NaH (Fm-3m): calculated and measured properties

Volume
- calculated, PBE0: 13.87 Å³/atom
- calculated, r²SCAN+D3: 13.31 Å³/atom
- calculated, SevenNet-l3i5 (machine-learned potential): 14.04 Å³/atom
- calculated, OFR2: 13.53 Å³/atom
- calculated, PW91: 14.06 Å³/atom
- calculated, r²SCAN: 13.78 Å³/atom
- calculated, PBE+SOC: 14.17 Å³/atom
- calculated, r²SCAN+D4: 13.66 Å³/atom
- calculated, PBE+D4: 13.76 Å³/atom
- calculated, PET-MAD-S 1.6+D3(BJ) (machine-learned potential): 13.11 Å³/atom
- calculated, WC: 13.84 Å³/atom
- calculated, LDA: 12.91 Å³/atom
- calculated, PBEsol: 13.75 Å³/atom
- calculated, PET-MAD-S 1.6 (machine-learned potential): 13.69 Å³/atom
- expt.: 14.53 Å³/atom (diffraction)

Formation energy
- calculated, r²SCAN+D3: -0.323 eV/atom
- calculated, B3LYP: -0.312 eV/atom
- calculated, PBEsol: -0.22 eV/atom
- calculated, LDA: -0.3 eV/atom
- calculated, r²SCAN: -0.288 eV/atom
- calculated, LAK: -0.324 eV/atom
- calculated, PET-OMat-S (machine-learned potential): -0.217 eV/atom
- calculated, PBE: -0.196 eV/atom
- calculated, HSE06+D3: -0.309 eV/atom
- calculated, PBE+D3: -0.264 eV/atom
- calculated, HSE06: -0.226 eV/atom
- calculated, optB86b-vdW: -0.271 eV/atom
- calculated, PBE0: -0.238 eV/atom
- calculated, MACE-MPA-0 (machine-learned potential): -0.258 eV/atom
- expt.: -14 kcal/mol, or -0.304 eV/atom (formation enthalpy, 298 K)
- expt.: -13.6 kcal/mol, or -0.295 eV/atom (formation enthalpy, 298 K)
- expt.: -56 kJ/mol, or -0.29 eV/atom (formation enthalpy, 298 K, calorimetry)

Density
- calculated, r²SCANh: 1.45 g/cm³
- calculated, r²SCAN: 1.45 g/cm³
- calculated, PBEsol: 1.449 g/cm³
- calculated, rev-vdW-DF2: 1.43 g/cm³
- calculated, r²SCAN+rVV10: 1.46 g/cm³
- calculated, PBE: 1.411 g/cm³
- expt.: 1.396 g/cm³ (rock-salt)
- expt.: 1.39 g/cm³ (298 K)
- expt.: 1.36 g/cm³ (298 K)
- expt.: 1.4 g/cm³ (rock-salt)

Highest zone-center phonon (calculated without LO-TO splitting)
- calculated, revPBE: 449.6 cm⁻¹
- calculated, PET-OMat-S (machine-learned potential): 468.9 cm⁻¹
- calculated, WC: 520.9 cm⁻¹
- calculated, PET-OMAD-S (machine-learned potential): 480.8 cm⁻¹
- calculated, PBE+SOC: 544.1 cm⁻¹
- calculated, CHGNet 0.3.0 (machine-learned potential): 334.6 cm⁻¹
- calculated, LDA: 558.7 cm⁻¹
- calculated, r²SCAN: 540 cm⁻¹
- calculated, PBEsol: 522.2 cm⁻¹
- calculated, MACE-MPA-0 (machine-learned potential): 495.1 cm⁻¹
- calculated, r²SCAN+D3(BJ)-ATM: 567.5 cm⁻¹
- calculated, PBE+D3(BJ): 563.8 cm⁻¹
- calculated, PBE: 494.6 cm⁻¹
- calculated, PBE+D3: 546.4 cm⁻¹
- expt.: 500.3 cm⁻¹ (powder, zone-centre TO phonon)